Simulation summary

Ce2AgAuGe2 [P3m1]
functional: PBEsol
atomic volume: 21.6 Å^3/atom

Mn2SiSe4 [I-42m]
functional: r2SCAN
remark: doubtful: it relaxed to a cell whose proportions differ from the given one's by over 8%
atomic volume: 25.9 Å^3/atom

PbVO3 [P2_1/m]
functional: MACE-MPA-0 (machine-learned potential)
remark: doubtful: it relaxed to a cell whose proportions differ from the given one's by over 8%
atomic volume: 16.6 Å^3/atom
observed: PbVO3 (P4mm): volume = 13.45 Å³/atom (90 K, diffraction)

LaCoIr [Imma], 20 GPa
functional: BLYP
atomic volume: 16.6 Å^3/atom

AuPTe [Cm], uniaxial [010] strain of -2.4%
functional: PBEsol
atomic volume: 21.6 Å^3/atom

Co7Al [Fm-3m]
functional: PET-OMat-S (machine-learned potential)
atomic volume: 11.1 Å^3/atom

Zr3IrCoNiAl3 [P-6]
functional: mBEEF
atomic volume: 16.0 Å^3/atom

La3YBiSb3 [Amm2]
functional: r2SCAN
atomic volume: 34.3 Å^3/atom

LaAgTiO4 [P4/nmm], 9 GPa
functional: PET-OMAD-S (machine-learned potential)
atomic volume: 12.4 Å^3/atom
observed: LaAgTiO4 (P4/nmm) at ambient pressure: volume = 13.31 Å³/atom (diffraction)

Fe7Pt [I4/mmm]
functional: N12
atomic volume: 11.8 Å^3/atom

Co2Pt [P-3m1], (0001) in-plane biaxial strain of -1%
functional: MEAM (force field)
atomic volume: 12.6 Å^3/atom

Mn7NiN2 [P4/mmm]
functional: PBEsol
remark: doubtful
atomic volume: 10.3 Å^3/atom